DFT results

DFT-r2SCAN predicts that Mg2HfTiO6 in Fm-3m has a computed smallest valence-to-conduction band gap at the same k-point of 1.922 eV.
DFT-PBE predicts that GeGa2Se2Te2 in I-4m2 has a volume per atom of 25.5 Å^3/atom.
SevenNet-l3i5+D3(BJ) (machine-learned potential) predicts that Zr2SrBaO6 in Amm2 (+3% shear deformation between [010] and [001]) has a strain-induced change in total energy of 2.781 meV per atom and a shear stress of 2.277 GPa.
LAK gives Cu4PtPdCo2 in P4mm (at 15 gigapascals) an electronic density of states near the Fermi level (within about 0.2 eV) of 0.474 states/eV per atom, a spin polarization near the Fermi level of -40.29 % and a maximum local spin moment of 2.049 Bohr magnetons.
WC gives YScN2 in P4/mmm a bulk modulus B0 of 179 GPa.
DFT-PBEsol gives cubic antiperovskite PbCa3O a volume per atom of 22.2 Å^3/atom. In experiments on it, the volume is 22.77 Å³/atom (diffraction).
DFT-PBE gives ZrN in P63/mmc a volume per atom of 12.1 Å^3/atom. Experimentally, ZrN (Fm-3m) has a volume of 11.99 Å³/atom (diffraction).
rSCAN gives In4Se3S in P3m1 a hole eff. mass (directional harmonic avg.) of 0.206 m0.
PET-MAD-S 1.6 (machine-learned potential) gives HfWC2 in R-3m (+2.4% biaxial strain in the (11-20) plane) a strain-induced change in total energy of 19.44 meV per atom and an average in-plane normal stress (+ tensile, − compressive) of 11.13 GPa.
SevenNet-l3i5+D3(BJ) (machine-learned potential) gives MgCd3Zn2Te6 in P3m1 a bulk modulus B0 of 41 GPa.
revTPSS predicts that Sc3CoBC3 in Cm (+1.5% uniaxial strain along [100]) has an electronic density of states near the Fermi level (within about 0.2 eV) of 0.397 states/eV per atom.
PET-OMAD-S (machine-learned potential) predicts that Ti3WHfC5 in R3m (+2% strain applied along the [0001] axis) has a volume per atom of 10.5 Å^3/atom.
DFT-r2SCAN gives a 2D slab of Ga2SeS (ε_biax = +2% in plane) an ionization potential (IP) of 6.17 eV.
DFT-PBE predicts that AgTa in Cmmm has a volume per atom of 17.9 Å^3/atom.
DFT-PBEsol gives Cd4TeS3 in P-43m (+2.4% uniaxial strain along [111], other dimensions held) (remark: without LO-TO splitting) a highest optical phonon frequency at Γ of 257 cm⁻¹.
rVV10 gives MnCl2 in C2/m a volume per atom of 22.7 Å^3/atom.
r2SCAN0 predicts that TaCu3Te3Se in R3m (-1.2% (10-10) biaxial strain) has a computed smallest valence-to-conduction band gap at the same k-point of 3.071 eV.
SevenNet-l3i5 (machine-learned potential) gives HfZr2NbO8 in Amm2 a shear modulus (VRH average) of 37.32 GPa, an E_VRH of 104.0 GPa, a νH of 0.393, a longitudinal sound velocity vl (polycrystalline) of 5.498 km s⁻¹, a polycrystalline shear wave velocity of 2.309 km s⁻¹ and a Debye temperature from elastic wave velocities of 344.4 K.
vdW-DF-C09 gives NbPCl in P-6m2 (at 3 gigapascals) an electronic density of states near the Fermi level (within about 0.4 eV) of 0.620 states/eV per atom.
SevenNet-0 (machine-learned potential) gives Ti4MoCN4 in Imm2 (+1.5% uniaxial strain along [010]) a volume per atom of 9.8 Å^3/atom.
revPBE predicts that wurtzite InAs (-4.5% (0001) biaxial strain) has a lowest q = 0 optical phonon frequency ν_opt (minus sign if imaginary) of 37.88 cm⁻¹.
rev-vdW-DF2 predicts that HfSi4C3Ge2 in R3m has an electronic density of states near the Fermi level (within about 0.2 eV) of 0.267 states/eV per atom.
DFT-r2SCAN predicts that TiAl2BaO6 in P4/mmm has a formation energy from the elements of -2.87 eV per atom.
DFT-PBEsol gives K4PCl in P-6m2 a conduction-band effective mass of 0.18 m0.
DFT-PBE predicts that PbZnSSe in R3m has a conduction-band effective mass of 0.14 m0.
MACE-MPA-0 (machine-learned potential) predicts that AuInCr4Se8 in F-43m has a formation energy from the elements of -0.49 eV per atom.
DFT-PBE gives InAlGaScO6 in R3 a lattice parameter a of 5.170 Å, a unit-cell edge length c of 15.37 Å, a ρ of 4.937 g cm⁻³ and an average nearest-neighbour interatomic distance of 1.988 Å.
DFT-r2SCAN gives SiC in Cm a volume per atom of 10.7 Å^3/atom. As measured, SiC (R3m) has a volume of 10.35 Å³/atom (diffraction).
PET-OMat-S+D3(BJ) (machine-learned potential) gives ZrHfO4 in Pmmn (-1% strain applied along the [100] axis) a volume per atom of 11.1 Å^3/atom.
DFT-PBEsol gives Ag3As in Pmm2 (-1% biaxial strain in the (001) plane) a volume per atom of 17.0 Å^3/atom.
DFT-r2SCAN gives Hf2NiAgF11 in C2/m a maximum local spin moment of 1.800 Bohr magnetons.
DFT-PBEsol predicts that Al2Ni4NbTi in R-3m has an electronic density of states near the Fermi level (within about 0.2 eV) of 0.839 states/eV per atom.